First-principles data

PET-OMat-S (machine-learned potential) predicts that InAlSb2 (R3m) (+2.25% shear strain between [11-20] and [0001]) has a strain energy per atom of 1.043 meV per atom and a stress in shear of 0.438 GPa.
PBE gives Co (Fm-3m) a V/N of 10.9 Å^3/atom. Experiment gives it a volume of 11.13 Å³/atom (291 K, diffraction).
MACE-MPA-0 (machine-learned potential) gives tetragonal AlHf2TaO8 (I-4, #82) a lowest ω_opt(Γ) (< 0 if imaginary) of 59.98 cm⁻¹.
PET-MAD-S 1.6 (machine-learned potential) predicts that tetragonal Hf4RuN5 (I4/mmm, #139) has an elastic stiffness coefficient c44 of 9.35 GPa and a Hill-averaged Poisson ratio of 0.377.
SevenNet-0 (machine-learned potential) gives cubic Ga4Sb3P (P-43m, #215) (lattice parameters set to Ga4As3P values) a Voigt–Reuss–Hill shear modulus of 10.53 GPa, an isotropic Young's modulus in the Voigt–Reuss–Hill (VRH) scheme of 30.62 GPa, an elastic stiffness coefficient c11 of 123.0 GPa, an elastic stiffness coefficient c12 of 105.4 GPa, an elastic stiffness coefficient c44 of 11.84 GPa and a Hill-averaged Poisson ratio of 0.454.
PBEsol gives InGaAlSb3 (Imm2) (+2% biaxial strain in the (100) plane, other dimensions held) (remark: without LO-TO splitting) a highest Γ-point phonon frequency of 302 cm⁻¹.
PBE+D3(BJ) gives MoReS2Se2 (P-6m2) (+1.6% biaxial strain in the (0001) plane) a strain component in the direction normal to (0001) of -1.398 %.
RPBE gives CuSn4 (Ccce) (+2% biaxial strain in the (001) plane) a strain energy per atom of 4.816 meV per atom and a mean in-plane normal stress in the tension-positive convention of 1.289 GPa.